Simulation summary

TaReS₂Te₂ [P3m1, No. 156], -1.5% biaxial strain in the (0001) plane
functional: GGA-PBE
calculated energy gap: 0.00 eV

stannite Cu2CdSnSe4 [I-42m], -2.4% biaxial strain in the (001) plane
functional: PBE+D3(BJ)
calculated energy gap: 0.00 eV
measured: unstrained Cu2CdSnSe4 (I-42m): band gap = 0.98 eV

zincblende zinc selenide, -2.4% uniaxial strain along [110]
functional: GGA-PBE
calculated energy gap: 1.10 eV
measured: unstrained ZnSe (F-43m): band gap = 2.67 eV (300 K, direct)

MoW₃S₂Se₆, nanosheet, +1% biaxial strain in its plane
functional: PW91
calculated energy gap: 1.53 eV